DFT results

Task: estimate the r2SCAN result for Mn2OsSi (F-43m).
Answer: enthalpy of formation -0.27 eV atom⁻¹

Q: What does r2SCAN give for Nb9 Se1 (C2/m, #12)?
A: The magnetization M is 0.00 μ_B/atom.

Task: estimate the r2SCAN result for L12 LaTl3 (Pm-3m, #221).
Answer: magnetization M 0.00 μ_B/atom

Task: estimate the r²SCAN+D4 result for Cl2 H4 P2 (C2/m, #12).
Answer: calculated density 1.76 g/cc and energy relative to the most stable decomposition products 56 meV per atom

When BN (F-43m) is measured, the volume is 5.91 Å³/atom (diffraction).
Task: estimate the PBE result for BN (boron nitride) (P6_3/mmc, #194).
Answer: atomic volume 11.7 Å³ per atom

Q: What does r2SCAN give for Cs1 Ni1 Sb1 (Pnma, #62)?
A: The magnetization M is 0.00 μ_B/atom.

Q: What does PBE give for Ag2 F6 Mn1 (P4_2/mnm, #136)?
A: The enthalpy of formation is -1.81 eV atom⁻¹.

Q: What does r²SCAN+rVV10 give for O6 Ta1 V2 (P4_2/mnm, #136)?
A: The maximum on-site magnetic moment is 1.19 μB, the Js is 0.37 T, the unsigned degree of spin polarisation at EF is 100 % and the energy change from FM to the most stable non-FM ordering is 21 meV per magnetic atom.

Experimentally, Cu5 Lu1 S4 (hexagonal Cu5RTe4 type) has a density of 5.6 g/cm³ (X-ray density).
Task: estimate the PBE result for Cu5 Lu1 S4 (C2/c, #15).
Answer: calculated density 6.11 g/cc, energy relative to the most stable decomposition products 35 meV per atom and cohesive energy 4.00 eV atom⁻¹

Task: estimate the r²SCAN+rVV10 result for Ge1 In1 Sn1 Te1 (P-3m1, #164).
Answer: atomic volume 32.1 Å³ per atom

Q: What does r²SCAN+U give for Sr2MnNF5 (C2/m)?
A: The calculated density is 4.87 g/cc and the energy relative to the most stable decomposition products is 365 meV per atom.

Task: estimate the r2SCAN result for Cs1 Na1 Sn2 (Pbca, #61).
Answer: magnetization M 0.00 μ_B/atom

Q: What does PBE give for Cu1 Hf1 (Pm-3m, #221)?
A: The atomic volume is 17.1 Å³ per atom.

Task: estimate the r²SCAN+U+rVV10 result for Cl5 Mn2 (C2/c, #15).
Answer: enthalpy of formation -1.37 eV atom⁻¹

Q: What does PBE give for Ga1 Hf5 Sn2 (I4/mcm, #140)?
A: The calculated density is 11.80 g/cc, the energy relative to the most stable decomposition products is -20 meV per atom, the cohesive energy is 5.55 eV atom⁻¹ and the density of states at the Fermi level is 0.87 per eV per atom.

Q: What does r2SCAN give for CaTiO3 (Fd-3m)?
A: The magnetization M is 0.00 μ_B/atom.